Calculated properties

When WTiS2Te2 in #156 is calculated with rVV10, the average volume per atom is 23.0 A^3/atom. We ran DFT (LDA) on CrFeCoCu in F-43m (remark: doubtful: the cells may be in different spin or electronic states, so their differences needn't come from the stated change) and found that its average volume per atom is 10.7 A^3/atom. Measurements on unstrained Ag (P63/mmc) find a volume of 17.81 Å³/atom (diffraction). We ran DFT-r2SCAN on hcp Ag in P63/mmc (+0.75% biaxial strain in the (11-20) plane) and found that its average volume per atom is 17.5 A^3/atom. As measured, unstrained ZrPtSi (Pnma) has a volume of 16.17 Å³/atom (295 K, diffraction). When ZrPtSi in #62 (+1.5% biaxial strain parallel to (001)) is calculated with DFT-PBEsol, the average volume per atom is 16.4 A^3/atom. We ran PET-OMat-S+D3(BJ) (machine-learned potential) on Hf2SnSiO8 in #2 (+0.5% biaxial strain parallel to (010)) and found that its average volume per atom is 11.3 A^3/atom. When SnGe5 in #12 (-1% biaxial strain parallel to (001)) is calculated with DFT (LDA), the average volume per atom is 23.2 A^3/atom. When ordered Ge0.5Si0.5O2 in #187 is calculated with PET-OMAD-S (machine-learned potential), the average volume per atom is 18.9 A^3/atom. When BaPbTiSnO6 in #129 is calculated with DFT-PBEsol, the average volume per atom is 13.2 A^3/atom. When ordered Sn0.125Si0.375Ge0.5 in #8 (Cm configuration, 46% heteroatomic pairs) is calculated with DFT-PBE, the average volume per atom is 23.7 A^3/atom. Experiment gives Au (Fm-3m) a volume of 16.88 Å³/atom (293 K, diffraction). We ran DFT-r2SCAN on bcc Au and found that its average volume per atom is 17.9 A^3/atom. When VNbCB in #160 (ε_[0001] = +3%, uniaxial) is calculated with PET-MAD-S 1.6 (machine-learned potential), the average volume per atom is 10.8 A^3/atom. We ran PBE+D3(BJ) on AlB3N4 in #187 (at 4 GPa) and found that its average volume per atom is 9.4 A^3/atom. We ran PBE+D3(BJ) on TiAsCl in #156 and found that its average volume per atom is 20.4 A^3/atom. When Li3Ge in #225 is calculated with DFT-PBE, the average volume per atom is 15.2 A^3/atom. When HfGe2Si3N8 in #8 (ε_[001] = +2.4%, uniaxial) is calculated with DFT-PBEsol, the average volume per atom is 9.9 A^3/atom. We ran PET-MAD-S 1.6 (machine-learned potential) on In2NSb in #123 and found that its average volume per atom is 21.3 A^3/atom. We ran DFT-PBEsol on Pb6SeTe5 in #164 (ε_[11-20] = +2%, uniaxial) and found that its average volume per atom is 32.8 A^3/atom. We ran MACE-MPA-0 (machine-learned potential) on GaAlNAs in Pmm2 (remark: doubtful: it relaxed to a cell whose proportions differ from the given one's by over 8%) and found that its average volume per atom is 16.2 A^3/atom. We ran PET-OMat-S+D3(BJ) (machine-learned potential) on Cd4ZnS2Se3 in #44 and found that its average volume per atom is 25.9 A^3/atom. When ZrS2 in P-3m1 is calculated with r²SCAN+rVV10, the average volume per atom is 22.8 A^3/atom. When InGaPAs in P-4m2 (-3.6% biaxial strain in the (110) plane) is calculated with PET-OMat-S (machine-learned potential), the average volume per atom is 24.1 A^3/atom. As measured, BeCo (Pm-3m) has a volume of 8.85 Å³/atom (diffraction). We ran MACE-MPA-0 (machine-learned potential) on BeCo in #221 and found that its average volume per atom is 8.7 A^3/atom. We ran PET-MAD-S 1.6+D3(BJ) (machine-learned potential) on ordered In0.5Al0.5Sb in #156 and found that its average volume per atom is 31.6 A^3/atom. We ran optB88-vdW on ZnMnTe2 in #47 (+2.25% biaxial strain parallel to (010)) and found that its average volume per atom is 24.5 A^3/atom. When Ta3NiSi4 in #6 (-4.5% biaxial strain parallel to (001)) is calculated with PET-OMAD-S (machine-learned potential), the average volume per atom is 14.2 A^3/atom. We ran PET-OMAD-S (machine-learned potential) on CaCdMg10 in P6/mmm and found that its average volume per atom is 25.4 A^3/atom. Experimentally, ZrN (Fm-3m) has a volume of 11.99 Å³/atom (diffraction). When ZrN in #194 is calculated with PET-OMat-S (machine-learned potential), the average volume per atom is 14.2 A^3/atom. We ran PET-MAD-S 1.6+D3(BJ) (machine-learned potential) on InSbSeTe2 in #160 (-1.5% biaxial strain parallel to (0001)) and found that its average volume per atom is 29.3 A^3/atom. When GeBi2Sb2Te7 in #156 (-3% biaxial strain parallel to (0001)) is calculated with rev-vdW-DF2, the average volume per atom is 31.6 A^3/atom. We ran rev-vdW-DF2 on Ge2As2Te5 in P-3m1 (at 0.5 GPa) and found that its average volume per atom is 27.3 A^3/atom. We ran PET-OMat-S (machine-learned potential) on In2Ga2P3Bi in #8 and found that its average volume per atom is 26.4 A^3/atom. We ran DFT-PBEsol on CaPd2As2 in I4/mmm (+1% biaxial strain in the (001) plane) and found that its average volume per atom is 18.7 A^3/atom.